Simulation summary

r²SCAN predicts that ferroelectric lithium tantalate has a theoretical widest gap near the Fermi level of 4.268 eV and a theoretical gap between filled and empty levels of 4.268 eV. Experiment gives LiTaO3 (R3c) a band gap of 4.71 eV (UV absorption edge).

N12 gives a neutral vanadium antisite on the magnesium site in In2MgO6V (space group No. 146) (periodic cell with 40 atoms) a density of states within about 0.4 eV of the Fermi level of 0.356 states/eV per atom, a spin polarisation near the Fermi level of 99.26 %, a net spin moment of the cell of 6.999 μB and a largest spin moment on one atom of 1.607 μB.

LDA gives Zn substituting for Cu in V3Cu2 (space group I4/mmm) (1 in 10) (remark: doubtful: it includes the strain energy of another functional's geometry) a substitution energy of -0.1 eV.

GGA-PBEsol predicts that a neutral rhodium interstitial (Rh_i) in Cs3F6Rh (space group No. 148) (30-atom cell, chemical potentials of the pure elements) has a formation energy of 5.1 eV.

HSE predicts that ordered CdSe0.6Te0.4 (space group No. 119) has a theoretical widest gap near the Fermi level of 1.300 eV and a theoretical gap between filled and empty levels of 1.300 eV. When CdSe0.6Te0.4 (hexagonal, P63mc) is measured, the band gap is 1.55 eV (film, optical absorption).

LDA gives a film, in (100) orientation, of CsS3V (thickness ≈ 10 Å, indices referred to the ordered cell) a net magnetic moment of 0.0 μB/atom.

HSE gives MnN3Zn2 (space group No. 36) (remark: not the ground state) a theoretical band gap of 0.7 eV.

HSE gives Li substituting for In in zinc-blende InP (space group F-43m) (1 in 16) a theoretical widest gap near the Fermi level of 1.476 eV and a theoretical gap between filled and empty levels of 0.000 eV. Measurements on undoped InP (F-43m) find a band gap of 1.29 eV (298 K).

SOGGA predicts that a selenium dopant on an iodine site (Se_I) in AlH6IO4 (space group No. 15) (sublattice concentration 1/4) has a theoretical widest gap near the Fermi level of 3.097 eV and a theoretical gap between filled and empty levels of 0.360 eV.

AM05 predicts that a neutral carbon vacancy defect (Vac_C) in CHf4N4Zr (space group No. 107) (50-atom cell, chemical potentials of the pure elements) (remark: doubtful: it includes the strain energy of another functional's geometry) has a formation energy of 1.8 eV.

PBEsol+DMFT predicts that Al2CrMn (space group No. 99) has a largest lasting moment of a d shell in the paramagnet of 0.201 μB, a largest instantaneous moment of a d shell of 2.004 μB and a mass enhancement of the quasiparticles of 1.330.

GGA-PBEsol gives Sn3GeCSi7 (space group Cm) a density of states within about 0.4 eV of the Fermi level of 0.140 states/eV per atom.

mBEEF predicts that a zirconium dopant on a barium site (Zr_Ba) in Ba2InOSr (space group No. 123) (sublattice concentration 1/12) has a density of states within about 0.4 eV of the Fermi level of 0.551 states/eV per atom.

GGA-PBEsol gives Ag2In4Sc (space group No. 123) a density of states within about 0.4 eV of the Fermi level of 0.357 states/eV per atom.

HSE gives GeIn2Te6 (100) (space group No. 15) (12.4 Å thick film) a theoretical smallest direct gap of 0.578 eV.

GGA-PBEsol predicts that Co2RhSc3 (101) (space group No. 123) (5.9 Å thick film) has a mean distance to the nearest neighbour of 2.507 Å, a distance between the film's outermost nuclei of 4.694 Å and a shortest distance between two atoms of 2.435 Å.